Computed values

With PBEsol, we obtain for trigonal HgMn3Se3Te (space group P3m1, #156) (remark: not the ground state) a bulk modulus B_0 of 47 GPa. Calculations on tetragonal AgCuSO4 (space group I-4, #82) with HSEsol yield a threshold energy for strong absorption (10 per micrometer) of 5.209 eV, a reflectance at 589 nm of 8.093 %, a 589 nm refractive index of 1.795, an absorption index k at 589 nm of 0.000, a 193 nm refractive index of 1.976 and an absorption index k at 193 nm of 0.134. With r2SCAN+D3(BJ), we obtain for monoclinic C5FeO5 (space group C2/c, #15) (4 GPa) a unit-cell parameter a of 10.88 Å, a lattice parameter b of 6.265 Å, a c of 8.521 Å, a crystal density of 2.371 g/cm3, an average nearest-neighbor distance of 1.198 Å and a shortest O nearest-neighbour distance of 1.138 Å. Experiment gives C5FeO5 (C2/c) a = 11.71, b = 6.8, c = 9.28 Å (X-ray diffraction, on the paper's own axes). Calculations on trigonal PbV2O6 (space group P-31m, #162) with rMS-RPBEl (remark: doubtful: it includes the strain energy of another functional's geometry) yield a ΔE_f of -1.89 eV/atom. Measurements on PbV2O6 (Pnma) find a formation enthalpy of -1842 kJ/mol, or -2.121 eV/atom (room-temperature solution calorimetry). Calculations on hexagonal ZnAuSb (space group P63mc, #186) with MACE-MPA-0 (machine-learned potential) (remark: without LO-TO splitting) yield a highest-frequency Γ mode without LO–TO splitting of 125 1/cm. With r²SCAN, we obtain for hexagonal MgHgZnSe3 (space group P63mc, #186) (6 GPa) a calculated electronic band gap of 0.96 eV. Calculations on a sheet of WMoS3Se (+2% uniaxial strain in its plane, at right angles to a shortest lattice vector) with HISS (remark: doubtful) yield a directional harmonic mean hole mass ⟨1/m_h*⟩⁻¹ of 0.386 m_0. With GAM, we obtain for orthorhombic FePtPd3Mn3 (space group Pmm2, #25) (remark: not the ground state) a DOS within ~0.2 eV of E_F of 0.757 states/eV per atom, a spin polarization near the Fermi level of -61.99 % and a maximum local spin moment of 4.056 μB. With LDA (VWN), we obtain for hexagonal Rh4Co5Ni (space group P-6m2, #187) a DOS within ~0.2 eV of E_F of 1.298 states/eV per atom, a spin polarization near the Fermi level of -10.42 % and a maximum local spin moment of 1.714 μB. Calculations on trigonal CsKZn2As2 (space group P-3m1, #164) with HSE06 yield a cell volume per atom of 29.3 A^3/atom. With r²SCAN, we obtain for monoclinic Au2I4BrCl (space group Pm, #6) a crystal density of 5.774 g/cm3, a unit-cell parameter a of 4.354 Å, a lattice parameter b of 12.43 Å, a c of 5.597 Å, an interaxial angle β in the conventional cell of 105.2 deg and a ⟨d⟩ from the Au site to its 4 NNs of 2.815 Å. Calculations on Nb2Co3Ir (space group R-3m) with LDA (remark: doubtful: it includes the strain energy of another functional's geometry) yield a ΔE_f of -0.30 eV/atom. Calculations on Ta3W13 (space group Amm2) (-2% uniaxial strain along [010]) with r²SCAN yield a maximum first-shell W–neighbour separation r_max of 2.806 Å and an average Poisson strain of 0.652 %. Calculations on monoclinic Sn2GeZnS4 (space group Pm, #6) with LDA (remark: doubtful: it includes the strain energy of another functional's geometry) yield a ΔE_f of -0.61 eV/atom. Calculations on monoclinic SbAs3Se2Te4 (space group Pm, #6) with BEEF-vdW yield a ΔE_f of -0.07 eV/atom. Calculations on Pt7Ni (space group Fm-3m) with EAM (force field) yield a cell volume per atom of 14.5 A^3/atom. With r²SCAN, we obtain for triclinic MgCdHg2Se4 (space group P-1, #2) (under biaxial strain of -1.2% in the (010) plane) a directional harmonic mean hole mass ⟨1/m_h*⟩⁻¹ of 0.696 m_0, an elastic strain energy of 1.159 meV atom⁻¹ and a ⟨σ_∥⟩ (tension positive) of -0.513 GPa. With r2SCAN+D3(BJ), we obtain for orthorhombic SO2 (space group Aea2, #41) a threshold energy for strong absorption (10 per micrometer) of 3.821 eV, a reflectance at 589 nm of 7.918 %, a 589 nm refractive index of 1.783, an absorption index k at 589 nm of 0.000, a 193 nm refractive index of 1.198 and an absorption index k at 193 nm of 0.058. As measured, SO2 (Aea2) has a refractive index of 1.48 (film, at 670 nm, 85 K, two-angle laser interferometry). With r²SCAN, we obtain for cubic FeNbF6 (space group Fm-3m, #225) (AFM, alternating (311) planes) a DOS within ~0.4 eV of E_F of 0.796 states/eV per atom and a maximum local spin moment of 3.632 μB. With PBEsol, we obtain for orthorhombic La4In5Se13 (space group Pbam, #55) (keeping the La4In5S13 lattice) a bulk modulus B_0 of 104 GPa. Calculations on tetragonal Ta4AlSn (space group I422, #97) with PET-OMAD-S (machine-learned potential) yield a cell volume per atom of 18.0 A^3/atom. With r²SCAN, we obtain for hexagonal Pu2Co (space group P-62m, #189) (under biaxial strain of +2.4% in the (0001) plane) (remark: doubtful: it relaxed to a cell whose proportions differ from the given one's by over 8%) a cell volume per atom of 22.2 A^3/atom. Calculations on rhombohedral Ti3PtS8 (space group R-3m, #166) (1.5 GPa) with HSE12s yield a calculated minimum direct energy gap of 0.760 eV. With r2SCAN+D3(BJ), we obtain for monoclinic GaBr2I (space group C2/m, #12) (6 GPa) a calculated electronic band gap of 2.93 eV.